First-principles data

crystal & symmetry & case & functional & remark & result & experiment \\
\hline
BeBrCl & Ima2 & 1 + 1 superlattice & SevenNet-0+D3(BJ) (machine-learned potential) & - & bulk modulus 11 GPa & - \\
BaSrZrTiO6 & Pm & 1 + 1 superlattice & MACE-MPA-0 (machine-learned potential) & - & formation energy -3.30 eV per atom & - \\
Nb$_2$CN & P-6m2, No. 187 & 1 + 1 superlattice & r2SCAN & - & density 7.870 g/cm³; mean distance to the nearest neighbour 2.243 Å; lattice constant a 3.004 Å; lattice constant c 5.721 Å; mean distance from N to its 6 nearest neighbours 2.257 Å; mean distance from C to its 6 nearest neighbours 2.238 Å & - \\
ordered AlAs$_{0.5}$P$_{0.5}$ & P-4m2, No. 115 & - & r2SCAN & - & hole mass (harmonic mean over directions) 0.319 m_e & - \\
TaWMo & Fmm2, No. 42 & - & r2SCAN+rVV10 & doubtful: it includes the strain energy of another functional's geometry & formation energy -0.06 eV per atom & - \\
ordered Zr$_{0.5}$Ti$_{0.5}$Ge & Pmma, No. 51 & - & PBE & - & density of states within about 0.4 eV of the Fermi level 0.546 states/eV per atom & - \\
ordered Sr$_{0.5}$Ba$_{0.5}$HfO$_3$ & P4/mmm, No. 123 & - & WC & doubtful: it includes the strain energy of another functional's geometry & formation energy -3.57 eV per atom & - \\
LiAg$_2$Ge & Fm-3m, No. 225 & - & PET-OMat-S (machine-learned potential) & - & volume 16.7 Å³ per atom & volume = 15.82 Å³/atom (diffraction) \\
RhNiCu & P3m1, No. 156 & - & r2SCAN & - & density of states within about 0.4 eV of the Fermi level 0.897 states/eV per atom; spin polarisation near the Fermi level -50.39 %; largest spin moment on one atom 0.801 μB & - \\
PtPdTe$_2$Se$_2$ & P2, No. 3 & 2 + 2 superlattice & AM05 & - & density of states within about 0.4 eV of the Fermi level 0.408 states/eV per atom & - \\
ordered Hf$_{0.25}$Zr$_{0.25}$Ti$_{0.5}$Si & P-1, No. 2 & 2 + 2 superlattice & PBEsol & - & volume 15.8 Å³ per atom & - \\
lanthanum scandium oxide & P6$_3$/mmc, No. 194 & - & PBE & - & electron effective mass 1.03 electron masses & - \\
SnSiCS & - & sheet & LAK & doubtful: it includes the strain energy of another functional's geometry & formation energy 0.34 eV per atom & - \\
ordered Al$_{0.5}$Ga$_{0.5}$Sb & P-4m2, No. 115 & - & PET-OMat-S (machine-learned potential) & - & volume 30.1 Å³ per atom & - \\
L10 CoPt & - & 1 + 1 superlattice & PBE & - & density 15.60 g/cm³; mean distance to the nearest neighbour 2.664 Å; lattice constant a 2.694 Å; lattice constant c 3.726 Å; mean distance from Co to its 12 nearest neighbours 2.674 Å; mean distance from Pt to its 12 nearest neighbours 2.674 Å & CoPt (P4/mmm): a = 2.691, c = 3.684 Å (diffraction); CoPt (phase not stated): density = 15.7 g/cm³ (X-ray density) \\
FeSeS & P2/m & 1 + 1 superlattice & PBEsol & doubtful & electron effective mass 1.81 electron masses & - \\